{"formula": "WMoTe4", "sg": "Pmn21", "xc": "r2SCAN+SOC", "remark": "doubtful: it includes the strain energy of another functional's geometry", "formation energy from the elements [eV/atom]": -0.2}
{"formula": "wurtzite MgO", "xc": "r²SCAN", "hole effective mass (harmonic mean over directions) [mₑ]": 1.078}
{"formula": "GeBi2Se2Te2", "sg": "R3m", "xc": "HSEsol", "computed band gap [eV]": 0.8}
{"formula": "K", "sg": "Fm-3m", "xc": "GGA-PBEsol", "remark": "doubtful", "cell volume per atom [Å³ per atom]": 71, "lab value": "K (Im-3m): volume 75.62 Å³/atom (diffraction)"}